Simulation summary

| Formula | Space group | System | Method | Remark | Result | observed |
|---|---|---|---|---|---|---|
| ScAl3N4 | Cm, No. 8 | using the GaAl3N4 cell parameters | r²SCAN | - | mean nearest-neighbour distance 1.871 Å; average Sc-site bond length (4 nearest neighbors) 2.005 Å | - |
| PdAl2 | Fm-3m, No. 225 | - | rev-vdW-DF2 | - | average volume per atom 17.3 Å^3/atom | - |
| La2MnCoPb2 | P-4m2, No. 115 | - | LDA (VWN) | - | magnetization M 0.66 Bohr magnetons per atom | - |
| HfZr2SiO8 | Amm2, No. 38 | - | GGA-PBEsol | doubtful | hole conductivity effective mass (directional harmonic mean) 2.314 m0 | - |
| Zr3Ge3N8 | C2, No. 5 | +1% biaxial (100) strain at constant perpendicular cell length | B3LYP | - | calculated minimum direct energy gap 3.163 eV | - |
| Ga5AlP6 | Pm | -1.5% biaxial strain in the (001) plane | HSE06@PBE | - | calculated VBM–CBM gap 2.10 eV | - |
| AlBN2 | P-3m1 | at 1 GPa | PBE0@PBE | - | calculated VBM–CBM gap 4.08 eV | - |
| CaZn5 | P6/mmm, No. 191 | - | GGA-PBEsol | - | D(E) averaged from about 0.2 eV below to about 0.2 eV above EF 0.347 states/eV per atom; melting point 974.1 K | melting point 968 K |
| Cd4Zn4S7Se | P3m1, No. 156 | - | PET-OMat-S (machine-learned potential) | - | E_f -0.69 eV per atom | - |
| Ge4Sn | C2/m, No. 12 | - | DFT-LDA | - | D(E) averaged from about 0.2 eV below to about 0.2 eV above EF 0.020 states/eV per atom | - |
| MnPO3 | - | nanosheet | HSE | not the ground state | maximum atom-resolved spin moment 4.328 μB | - |
| barium iron tantalate | P4/mmm, No. 123 | - | r²SCAN | - | D(E) averaged from about 0.2 eV below to about 0.2 eV above EF 0.139 states/eV per atom; spin polarization near the Fermi level -66.55 %; maximum atom-resolved spin moment 3.984 μB | - |